First-principles data

We ran DFT (PBEsol) on Al4SbPAs2 (space group Pm) (-1% biaxial strain in the (001) plane) and found that its calculated band gap is 0.42 eV.

We ran DFT (PBE) on VZr2CN2 (space group P3m1) (on the lattice of HfZr2CN2) and found that its calculated band gap is 0.00 eV.

When wurtzite BN (under biaxial strain of +1.6% in the (10-10) plane) is calculated with GW (G0W0 from PBE), the calculated band gap is 6.72 eV. As measured, unstrained BN (hexagonal, P63/mmc) has a band gap of 6.5 eV (approximate value).

When tetragonal Nb2PbBaO6 (space group P4/mmm) (in the BaPbTi2O6 lattice) is calculated with vdW-DF-C09, the calculated band gap is 0.00 eV.

We ran hybrid DFT (HSE06) on ZnTe (space group F-43m) (+1.6% biaxial strain in the (001) plane, other dimensions held) and found that its calculated band gap is 1.76 eV. When unstrained ZnTe (F-43m) is measured, the band gap is 2.28 eV (298 K).

When tetragonal In2O3 (space group P-4m2) (in the Gd2O3 lattice) is calculated with HSEsol, the calculated band gap is 0.00 eV. In experiments on unstrained In2O3 (cubic, Ia-3), the band gap is 2.8 eV (direct).

We ran DFT (PBE) on hexagonal RuPdSi (space group P-62m) (under biaxial strain of +1% in the (0001) plane) and found that its calculated band gap is 0.00 eV.

When Cd2SeTe (space group P3m1) (-1.5% biaxial strain in the (0001) plane) is calculated with hybrid DFT (HSE06), the calculated band gap is 1.00 eV.

We ran PBE0 on monoclinic Co2GeSi (space group P2_1) (+1.5% uniaxial strain parallel to [100]) (remark: doubtful: the step to a band edge, which was taken from another method's bands, may not hold here) and found that its calculated band gap is 0.69 eV.

When trigonal Al2PbGeO6 (space group P-3m1) is calculated with LAK, the calculated band gap is 0.00 eV.

When trigonal Ag4ClI3 (space group P3m1) is calculated with HSE06@PBE, the calculated band gap is 2.04 eV.

When monoclinic VHf2C3 (space group C2/m) is calculated with DFT (PBE), the calculated band gap is 0.00 eV.

When a two-dimensional crystal of GaInSe2 is calculated with DFT (r2SCAN), the calculated band gap is 2.07 eV.

When rhombohedral MnFeSSe (space group R3m) (under biaxial strain of +2.4% in the (10-10) plane) is calculated with DFT (PBEsol), the calculated band gap is 0.00 eV.

When a two-dimensional crystal of Bi3SbSeSTe4 is calculated with PBE+D3, the calculated band gap is 0.85 eV.

We ran PBE+D3(BJ) on trigonal ReV2NbS8 (space group P3m1) and found that its calculated band gap is 0.00 eV.

When PbTiO2S (space group Pmm2) is calculated with hybrid DFT (HSE06), the calculated band gap is 1.20 eV.

We ran DFT (PBEsol) on tetragonal Fe2CuSr3O6 (space group P4/mmm) (under biaxial strain of -1.6% in the (001) plane) and found that its calculated band gap is 0.00 eV.

When monoclinic Nb3HfO8 (space group C2/m) (in the HfV3O8 lattice) is calculated with LDA+U, the calculated band gap is 0.00 eV.

When tetragonal PbSrBa2O (space group P4/mmm) (under biaxial strain of +3.6% in the (001) plane) is calculated with hybrid DFT (HSE06), the calculated band gap is 0.00 eV.

When PbHfO3 (space group P4mm) is calculated with DFT-LDA, the calculated band gap is 2.17 eV. When PbHfO3 (perovskite, Pbam) is measured, the band gap is 3.4 eV (optical measurement).

We ran r2SCAN+SOC on hexagonal PdPtSi (space group P-62m) (under biaxial strain of -1.5% in the (0001) plane) and found that its calculated band gap is 0.00 eV.

When LaCuOSe (space group P4/nmm) (-1.6% biaxial strain in the (001) plane) is calculated with HSEsol, the calculated band gap is 2.68 eV. In experiments on unstrained LaCuOSe (P4/nmm), the band gap is 2.82 eV.

We ran DFT-LDA on trigonal GeSi7C7Sn (space group P3m1) (-0.5% uniaxial strain parallel to [0001]) and found that its calculated band gap is 0.00 eV.

We ran DFT (r2SCAN) on orthorhombic Al3InAs4 (space group Amm2) (under biaxial strain of -1.5% in the (010) plane) and found that its calculated band gap is 1.44 eV.

We ran DFT (PBEsol) on tetragonal ZrHfO4 (space group P-4m2) and found that its calculated band gap is 4.20 eV.

When tetragonal GeSnBr4 (space group P4/nmm) is calculated with HSE06@PBE, the calculated band gap is 1.96 eV.

When Mo2SSe3 (space group P2/m) (+4.5% shear strain between [010] and [001]) is calculated with GLLB-SC, the calculated band gap is 1.25 eV.

When tetragonal Re2GaCsO6 (space group P4/mmm) is calculated with RPBE, the calculated band gap is 0.00 eV.

When Mg5ZnSSe5 (space group Pm) is calculated with DFT (PBE), the calculated band gap is 2.18 eV.

When orthorhombic WSnO5 (space group Pmc2_1) (under biaxial strain of +1% in the (100) plane) is calculated with hybrid DFT (HSE06), the calculated band gap is 3.70 eV.

We ran hybrid DFT (HSE06) on tetragonal VTaS8 (space group P422) (in the TaNbS8 lattice) and found that its calculated band gap is 0.00 eV.